Simulation summary

PBEsol predicts that CrTiCN (Pmmm) (+2.4% biaxial strain in the (001) plane) has a density of states within about 0.4 eV of the Fermi energy of 0.210 states/eV per atom and a highest spin moment of any atom of 2.560 μB.

MACE-MPA-0 (machine-learned potential) gives trigonal Cd3Mg3S5Se (P3m1) (remark: without LO-TO splitting) a maximum zone-center phonon frequency (no LO-TO splitting) of 361 cm-1.

r2SCAN predicts that orthorhombic Ag2BaSe4Sn (I222) (remark: doubtful: it includes the strain energy of another functional's geometry) has an enthalpy of formation of -0.87 eV atom⁻¹.

vdW-DF-cx gives In2B3N5 (Fmm2) (at 1.5 GPa) an electron band mass of 0.46 mₑ.

HSEsol gives a sheet of CrGeTe3 a theoretical Eg of 1.00 eV.

PET-OMat-S (machine-learned potential) gives Cd3GaC (Pm-3m) a K0 of 54 GPa.

GFN1-xTB (tight binding) gives cubic Pt (Fm-3m) an elastic stiffness constant C11 of 199.2 GPa, an elastic stiffness constant C12 of 191.2 GPa and an elastic stiffness constant C44 of -28.29 GPa. In the lab, Pt (Fm-3m) shows a C11 of 346.7 GPa (cubic, single crystal), a C12 of 250.7 GPa (single crystal, 300 K) and a C44 of 76 GPa (fcc).

PBE gives orthorhombic CoRu3 (Pmm2) a density of states within about 0.2 eV of the Fermi energy of 1.013 states/eV per atom, an average Fermi velocity of 3.857 10⁵ m/s, a spin polarisation in the vicinity of the Fermi level of 1.99 % and a highest spin moment of any atom of 0.444 μB.

PET-OMat-S (machine-learned potential) gives cubic ordered In0.75Ga0.25P (P-43m) a volume per atom of 25.0 Å³/atom.

revPBE+D3(BJ) gives hcp La (P63/mmc) a volume per atom of 36.5 Å³/atom. Measurements on La (Fm-3m) find a volume of 37.30 Å³/atom (diffraction).

PBE gives rhombohedral CHf2Si (R-3m) an enthalpy of formation of -0.75 eV atom⁻¹.

EAM (force field) predicts that TaAu7 (Im-3m) (remark: doubtful: the cell is unstable against strain in DFT) has a K0 of 155 GPa.

PBE+D3(BJ) gives orthorhombic ordered W0.25Mo0.75S2 (Imm2) (ε_biax = -1.5% in the (010) plane) a lattice parameter a of 3.103 Å, a lattice parameter b of 24.29 Å, a c-axis lattice parameter of 5.374 Å, a crystal density of 5.971 g/cm³, a mean nearest-neighbour (NN) spacing of 2.391 Å and a min. W–1NN distance of 2.391 Å.

PBE gives Zn3P2O8 (C2/c) (+2.4% uniaxial strain along [010]) a maximum distance from Zn to its first-shell neighbors of 2.036 Å and an average Poisson strain of -1.025 %.

PBEsol predicts that fluorite-type H2La has an elastic stiffness constant C44 of 47.84 GPa, an isotropic Poisson ratio (VRH) of 0.287, an aggregate compressional wave velocity VP of 4.562 km/s, a transverse wave speed cT in a polycrystalline solid of 2.494 km/s and a θD^el of 339.0 K. Experimentally, H2La (Fm-3m) has a Debye temperature of 348 K (calorimetric, low-temperature heat capacity).

PBEsol predicts that tetragonal ordered SrHf0.5Ti0.5O3 (I4/m) (ε_biax = +3.6% in the (001) plane) has a volume per atom of 13.3 Å³/atom.

r2SCAN gives CuSe (F-43m) a K0 of 77 GPa.

WC predicts that hcp Co (P63/mmc) has a density of states within about 0.2 eV of the Fermi energy of 0.851 states/eV per atom, a spin polarisation in the vicinity of the Fermi level of -62.07 % and a highest spin moment of any atom of 1.582 μB. Experimentally, it has an ordered moment of 1.71 μB (powder, for Co).

LDA predicts that trigonal ordered Cd0.25Mg0.75S0.75Te0.25 (P3m1) (ε_biax = +2% in the (0001) plane) has a theoretical smallest direct gap of 0.906 eV.

MACE-MPA-0 (machine-learned potential) predicts that rhombohedral AlBi2O6Ru (R-3) has a lowest optical-branch frequency at the BZ center (negative for an imaginary mode) of 87.11 cm-1.

PBE gives monoclinic MgO8Ta2Zr (Cm) (+3% biaxial strain parallel to (001), zero out-of-plane strain) a mean biaxial stress (tension positive) of 8.832 GPa.

r2SCAN gives trigonal GeMgN2 (P3m1) (at 8 GPa) a theoretical Eg of 0.89 eV. Experiment gives GeMgN2 (Pna21) a band gap of 4.28 eV (film, optical transmittance).

BLYP predicts that Nb2MoVO8 (Pm) (+2% uniaxial strain along [100], other dimensions held) has a magnetic moment per atom of 0.15 μB per atom.

PBE predicts that tetragonal ClCo2P (P-4m2) (remark: doubtful) has a magnetic moment per atom of 0.44 μB per atom.

PBE gives hexagonal FeNbS4 (P-6m2) (treated as non-magnetic) (remark: doubtful: it includes the strain energy of another functional's geometry) a relative energy vs. the run started from ferromagnetic order of 159.0 meV per Fe atom.

PBEsol gives B1 NY a Voigt–Reuss–Hill shear modulus of 128.6 GPa, an E_VRH of 308.5 GPa, an elastic stiffness constant C11 of 347.6 GPa, an elastic stiffness constant C12 of 82.57 GPa, an elastic stiffness constant C44 of 126.1 GPa and an isotropic Poisson ratio (VRH) of 0.199.

rev-vdW-DF2 predicts that trigonal ordered W0.5Mo0.5Se0.5Te1.5 (P3m1) (ε_biax = -1% in the (0001) plane) has a theoretical smallest direct gap of 0.800 eV.

PBEsol predicts that PbSnSSe (P4/mmm) (on the lattice of PbZnSSe) has a mean nearest-neighbour (NN) spacing of 2.793 Å and a mean Sn-site bond distance (CN = 6) of 2.820 Å.

GW (G₀W₀@PBE) predicts that CsH (Pm-3m) has a theoretical Eg of 4.49 eV. In experiments on CsH (Fm-3m), the band gap is 4.4 eV (at zero pressure).

rSCAN gives trigonal Ge4PbSi3 (P3m1) a theoretical Eg of 0.00 eV.

PBEsol predicts that cubic HfO4Si (F-43m) (at 1.5 GPa) has a volume per atom of 22.7 Å³/atom. In the lab, HfO4Si (I41/amd) at ambient pressure shows a volume of 10.73 Å³/atom (diffraction).

PBE gives Ruddlesden–Popper Li2Nb2O7Sr (Cmcm) (ε_biax = +0.75% in the (001) plane) a strain-induced change in total energy of 0.805 meV atom⁻¹ and a mean biaxial stress (tension positive) of 1.558 GPa.